Simulation summary

crystal	symmetry	system	method	remark	result	experiment
CePt2	Fd-3m	-	rVV10	-	ΔHf -0.99 eV per atom	-
D022 Al₃Ta	-	-	OFR2	-	average volume per atom 15.5 Å^3/atom	volume = 15.75 Å³/atom (293 K, diffraction)
Cu₂Sc	I4/mmm	-	r2SCAN+rVV10	-	binding energy per atom relative to free atoms 4.40 eV per atom	-
α-Al₂SrO₄	-	-	LAK	-	average volume per atom 13.9 Å^3/atom	volume = 13.71 Å³/atom (diffraction)
IrHo	Pm3̄m	-	optB88-vdW	4f moments left out	μ_spin(Ir) 0.00 μ_B	-
NiAs-type SnPt	P6₃/mmc	-	DFT-PBEsol	-	ΔHf -0.59 eV per atom	formation enthalpy = -117 kJ/mol (NiAs type, 298 K)
Sn₃Y₅	P6₃/mcm	-	revPBE	-	average volume per atom 29.3 Å^3/atom	volume = 28.03 Å³/atom (diffraction)
Sn₃CdCs₂Se₈	P2₁2₁2₁	-	RPBE	it relaxed far from the starting structure	theoretical VBM–CBM gap 1.53 eV	band gap = 2.16 eV (orthorhombic)
EuKPSe₄	P2₁/m	-	PBE0	-	a-axis lattice constant 6.966 Å; length of lattice vector b 7.069 Å; unit cell dimension c 9.215 Å; ∠(a, c) 107.13 °	a = 6.847, b = 6.952, c = 9.044 Å (crystal structure refinement, on the paper's own axes)
Nb₆K₄O₁₇	Pna2₁	-	PBE0	-	theoretical VBM–CBM gap 5.15 eV	band gap = 3.3 eV (layered photocatalyst)
ReB₄	P6₃/mmc	-	rVV10, Reuss's bound, as under hydrostatic pressure	-	bulk modulus 294 GPa	-
Na2O	Fm-3m	-	optB88-vdW	-	a-axis lattice constant 5.532 Å	a = 5.55 Å (fluorite, X-ray diffraction)
BaCu2GeS4	P3121	-	vdW-DF-cx	-	average volume per atom 21.2 Å^3/atom	BaCu2GeS4 (P31): volume = 21.65 Å³/atom (diffraction)
YMnO3	P63cm	-	DFT-PBE	-	average volume per atom 12.6 Å^3/atom	volume = 12.41 Å³/atom (293 K, diffraction)
HfGeO₄	I4₁/a	-	r2SCAN+rVV10	-	elastic stiffness constant C33 355 GPa; elastic stiffness constant C44 87.2 GPa; elastic stiffness constant C66 113 GPa	-
β′-AlTiNi₂	-	-	rVV10	-	total magnetic moment per atom 0.00 μ_B/atom	-
InCl₃	C2/m	-	rev-vdW-DF2	-	average volume per atom 26.7 Å^3/atom	-
argyrodite-type Ag₇AsS₆	-	structure relaxed at the r²SCAN level	r2SCANh	-	theoretical VBM–CBM gap 1.42 eV	-
B20 MnSi	-	-	DFT-PBE	-	total magnetic moment per atom 0.49 μ_B/atom	saturation moment per atom = 0.2 μB (magnetization measurement)
tetragonal BiOCl	P4/nmm	-	r2SCAN+D4	-	average volume per atom 18.7 Å^3/atom	volume = 18.49 Å³/atom (293 K, diffraction)
carlinite (Tl₂S)	-	-	PBE+D3	-	theoretical VBM–CBM gap 0.89 eV	band gap = 1.12 eV (anti-CdI2-type superstructure, optical absorption)
Tl₆SI₄	P4/mnc	-	SCAN	-	a-axis lattice constant 9.273 Å; unit cell dimension c 9.716 Å	a = 9.176, c = 9.588 Å (293 K, diffraction)
orthorhombic Cs₂SO₄	-	-	HSE06+D3	-	average volume per atom 19.6 Å^3/atom	volume = 20.13 Å³/atom (diffraction)
Ta₂Mn₃O₈	I4₁/a	-	r2SCAN+U	in its own antiferromagnetic order	total magnetic moment per atom 0.00 μ_B/atom	-
fcc Ca	-	-	RPBE	-	a-axis lattice constant 5.622 Å	a = 5.588 Å (α, cF4, 298 K)
cubic BaZrO3	Pm-3m	-	revTPSS	-	bulk modulus 159 GPa	-
ZrIr	Pm-3m	-	optB86b-vdW	-	μ_spin(Ir) 0.00 μ_B	-
YbNaP₂S₆	P1̄	-	DFT-PBE	-	ΔHf -0.80 eV per atom	-
Ni2TiIn	Fm-3m	-	DFT (LDA)	-	μ_spin(Ni) 0.00 μ_B; μ_spin(Ti) 0.00 μ_B	-
CdSb	Pbca	-	revPBE	-	elastic stiffness constant C33 57.6 GPa; elastic stiffness constant C44 13.0 GPa; elastic stiffness constant C66 17.6 GPa	-
zinc-blende ZnSe	-	-	AM05	-	theoretical direct band gap 1.29 eV	band gap = 2.8 eV (0 K)
InBr₃	C2/m	-	PBE0	-	a-axis lattice constant 6.849 Å; length of lattice vector b 11.860 Å; unit cell dimension c 7.494 Å; ∠(a, c) 105.66 °	a = 6.646, b = 11.641, c = 6.633 Å (diffraction, on the paper's own axes)